A sheet of FeNbSe4 was studied in PBE, where its theoretical VBM–CBM gap equals 0.0 eV.

Within LDA, TaSTe (P-6m2) is found to have an E_form of -0.8 eV atom⁻¹.

Zr2HfSr3O9 (Cmmm) was studied in PBE, where its E_form equals -3.3 eV atom⁻¹.

Within r2SCAN, In4P2AsSb (I-42m) is found to have an E_form of -0.3 eV atom⁻¹.

Al2YN3 (Immm) (on the lattice of YSc2N3) was studied in rev-vdW-DF2 (remark: without LO-TO splitting), where its ω_max(Γ) equals 527 cm⁻¹.

Within GFN1-xTB (tight binding), Si7C (P-43m) (+5.4% shear strain between [110] and [001]) is found to have a theoretical VBM–CBM gap of 0.0 eV.

Within MACE-MPA-0+D3(BJ) (machine-learned potential), W2Mo2S7Se (P3m1) is found to have a c44 of 11.72 GPa and a ν (Hill average) of 0.255.

ordered Mg0.5Zn0.5O (Cm) was studied in PBEsol, where its electron band mass equals 0.26 m₀.

Within PBE, Bi4Pt (P4/nbm) (+3.6% shear strain between [110] and [001]) is found to have an average nearest-neighbor distance ⟨d_NN⟩ of 2.950 Å, a min. Pt–1NN distance of 2.945 Å and a longest Pt bond length in the first coordination shell of 2.970 Å.

Within PBE, Nb4CO3 (Pmmm) (on the lattice of Nb4CN3) is found to have a theoretical VBM–CBM gap of 0.0 eV.

Within PBE+D3, Ag3Cu3Sn2 (Pm) (+2% biaxial strain in the (001) plane) is found to have an electronic density of states near the Fermi level (within about 0.2 eV) of 0.269 states/eV per atom.

GeSiO4 (P21/c) (+2.4% biaxial strain in the (010) plane) was studied in PBE, where its electron band mass equals 0.31 m₀.

Within PBE, a 2D form of HfNBr is found to have a lowest zone-centre optic mode frequency (negative when imaginary) of 48.63 cm⁻¹.

Within PBEsol, YNbCS (R3m) (on the lattice of ScNbCS) is found to have an electronic density of states near the Fermi level (within about 0.2 eV) of 0.278 states/eV per atom and an avg. Fermi velocity v_F of 4.164 10⁵ m/s.

cubic double perovskite MoFeBa2O6 was studied in SevenNet-0 (machine-learned potential), where its volume per atom equals 14 A^3/atom. In the lab, it shows a volume of 13.13 Å³/atom (diffraction).

Within PET-OMat-S (machine-learned potential), ordered Al1.5Ga0.5O3 (R3) is found to have a volume per atom of 9 A^3/atom.

Within PBE, CuAgO (Cmme) (at 10 GPa) is found to have a theoretical VBM–CBM gap of 0.0 eV.

Within PET-OMat-S (machine-learned potential), GeHfCSn (R3m) (at 1 GPa) is found to have a volume per atom of 21 A^3/atom.

Within PBE, VAu2CS (P-6m2) is found to have an E_form of 0.6 eV atom⁻¹.

2H-WSe2 (at 2 GPa) was studied in r2SCAN+D3(BJ) (remark: without LO-TO splitting), where its ω_max(Γ) equals 316 cm⁻¹. Experimentally, WSe2 (P63/mmc) at ambient pressure has a highest zone-centre phonon of 310 cm⁻¹ (resonant Raman scattering).

CdY2P2Br2 (R3m) (-0.75% biaxial strain in the (0001) plane) was studied in PET-MAD-S 1.6 (machine-learned potential), where its volume per atom equals 29 A^3/atom.

Within MACE-MPA-0 (machine-learned potential), In12P6BiSb4As (Cm) is found to have an E_form of -0.1 eV atom⁻¹.

Within LDA, wurtzite HgTe (P63mc) (on the lattice of CdTe) is found to have an average nearest-neighbor distance ⟨d_NN⟩ of 2.780 Å and a ⟨d⟩ from the Hg site to its 4 NNs of 2.782 Å.

perovskite-type NbRbO3 (Amm2) (+2.4% uniaxial strain along [001]) was studied in PBEsol, where its cell parameter a equals 3.957 Å, its unit-cell parameter b equals 5.811 Å, its unit-cell edge length c equals 5.960 Å, its calculated density equals 5.486 g/cc, its longest O bond length in the first coordination shell equals 1.998 Å and its average transverse strain equals -0.196 %. In the lab, NbRbO3 (orthorhombic perovskite, Amm2) shows a = 3.994, b = 5.822, c = 5.865 Å (single crystal, 293 K, single-crystal XRD, on the paper's own axes).

Within PBE, GaZnFe6 (P2/m) is found to have an electronic density of states near the Fermi level (within about 0.2 eV) of 0.689 states/eV per atom, a spin polarization near the Fermi level of -15.40 % and a highest spin moment of any atom of 2.427 μB.

Within PBEsol, Hf2Zr3SiCN3 (Imm2) is found to have an electronic density of states near the Fermi level (within about 0.2 eV) of 0.311 states/eV per atom.

β-ZrSi (Cmcm) (-2.25% biaxial strain in the (010) plane) was studied in r2SCAN, where its electronic density of states near the Fermi level (within about 0.2 eV) equals 0.255 states/eV per atom.

CoRu (Pm) (+1.5% biaxial strain in the (001) plane, other dimensions held) was studied in SevenNet-l3i5 (machine-learned potential), where its E_strained − E_unstrained equals 7.786 meV/atom and its average in-plane stress (tensile positive) equals 6.178 GPa.

Within rev-vdW-DF2, TiZrBa2O6 (P4/mmm) (at 2 GPa) (remark: doubtful) is found to have a hole effective mass m_h* harmonically averaged over directions of 1.175 m₀.

Ga2In6Te7S (Amm2) (at 3 GPa) was studied in r2SCAN, where its longest In bond length in the first coordination shell equals 3.512 Å and its volume strain ε_V equals -10.09 %.

Within LDA, PbHgSb2Te5 (P3m1) is found to have an E_form of -0.2 eV atom⁻¹.

Within PBE+U, AgCrGeO4 (P6222) is found to have a cell parameter a of 6.324 Å and a unit-cell edge length c of 9.184 Å.